Computed values

GGA-PBEsol run on LaLuAg2Cu2Zn6 in #44, -1.6% biaxial strain in the (010) plane finished: theoretical band gap = 0.0 eV
HSE03 run on Al2Ga2PAsSb2 in #38 finished: theoretical band gap = 0.7 eV
r²SCAN run on OsAs4 in #20 finished: theoretical band gap = 0.6 eV
LDA run on IrPt3Rh4 in #166, at 4.5 GPa finished: theoretical band gap = 0.0 eV
HSE12s+SOC run on PtPb2 in #225 finished: theoretical band gap = 0.0 eV
GGA-PBEsol run on Sc2S3 in #167, +0.8% biaxial strain in the (11-20) plane finished: theoretical band gap = 1.4 eV [measured: unstrained Sc2S3 (Fddd): band gap 2.8 eV]
HSE06 run on cubic Laves phase TaCr2, +2% uniaxial strain along [111] finished: theoretical band gap = 0.0 eV
WC run on BaAuSnGe2 in #107 finished: theoretical band gap = 0.0 eV
HSE06 run on CaO2 in #71 finished: theoretical band gap = 4.1 eV
HSE06+D3(BJ) run on ZrHf2S2Se4 in #156 finished: theoretical band gap = 0.9 eV
HSE06 run on MgSnN2 in #156 finished: theoretical band gap = 0.7 eV [measured: MgSnN2 (alloy, Fm-3m): band gap 2.3 eV]
r²SCAN50 run on Al4P2AsSb in #160, +3% biaxial strain in the (0001) plane, other dimensions held finished: theoretical band gap = 3.3 eV